Calculated properties

Experiment gives unstrained TiSrO3 (cubic perovskite, Pm-3m) a smallest direct gap of 3.77 eV (single crystal, 300 K, spectroscopic ellipsometry). Calculations on cubic TiSrO3 (+2.4% (111) biaxial strain) with DD-r2SCANH yield a calculated smallest direct gap of 3.842 eV.
Calculations on Al7AsSb6 (space group I-4m2) with PET-OMAD-S (machine-learned potential) yield an energy of formation of -0.15 eV/atom.
In experiments on CuSr2O3 (Immm), the volume is 14.54 Å³/atom (diffraction). With BEEF-vdW, we obtain for CuSr2O3 (space group Immm, no. 71) a volume of 15.2 Å³/atom.
With B3LYP, we obtain for KAu2P (space group I-42d) (+1.5% biaxial strain in the (001) plane) a calculated smallest direct gap of 2.058 eV.